Simulation summary

crystal & symmetry & case & method & remark & result & expt. \\
\hline
YSc2AlN4 & C2/m & - & DFT (PBEsol) & doubtful: the gap is so narrow that the bands may be inverted & hole mass (harmonic mean over directions) 0.394 m_e & - \\
tetragonal intermetallic LuAu$_{2}$ & No. 139 & - & DFT (PBEsol) & - & density of states within about 0.2 eV of the Fermi level 0.317 states/eV per atom; mean Fermi velocity 7.288 10⁵ m/s; Drude plasma energy (mean over directions) 5.168 eV; Drude plasma energy (in the basal plane) 5.195 eV; Drude plasma energy (along c) 5.114 eV; resistivity times mean free path, ρλ (mean over directions) 15.28 10⁻¹⁶ Ω m² & - \\
SiGe3S8 & C2 & - & LAK & - & hole mass (harmonic mean over directions) 0.927 m_e & - \\
tetragonal Co$_{2}$Cu$_{2}$AsSb & No. 99 & - & DFT (PBEsol) & - & density of states within about 0.2 eV of the Fermi level 0.824 states/eV per atom; largest spin moment on one atom 0.015 μB & - \\
orthorhombic Ga$_{3}$PAs$_{2}$ & No. 44 & -2.25% [001] uniaxial strain, lateral dimensions fixed & PET-OMAD-S (machine-learned potential) & without LO-TO splitting & top optical phonon 361 cm-1 & - \\
ScNbGe2 & Pmn21 & -0.75% biaxial strain in the (100) plane & DFT (PBE) & - & energy relative to the unstrained cell 1.419 meV/atom; mean in-plane stress, positive in tension -1.563 GPa & - \\
MgCu2-type Al$_{2}$Sc & - & +4.5% biaxial strain parallel to (001), zero out-of-plane strain & DFT (PBEsol) & without LO-TO splitting & top optical phonon 412 cm-1 & - \\
tetragonal indium bismuthide & No. 129 & - & PBE+D3(BJ) & - & volume 29.4 Å³/atom & volume 29.88 Å³/atom (diffraction) \\
B2 RuGa & Pm-3m & - & LAK & - & volume 14.2 Å³/atom & volume 13.64 Å³/atom (diffraction) \\
HfSiC2 & P3m1 & on the lattice of TiSiC2 & HSEsol & - & theoretical band gap 1.31 eV & - \\
BePO3 & - & sheet & DFT (PBE) & - & ionization energy 6.57 eV & - \\
trigonal lanthanum yttrium oxide (La$_{3}$YO$_{6}$) & No. 156 & -2% strain applied along the [1$\bar{1}$00] axis & revPBE & - & mean electron mass 1.70 m_e & - \\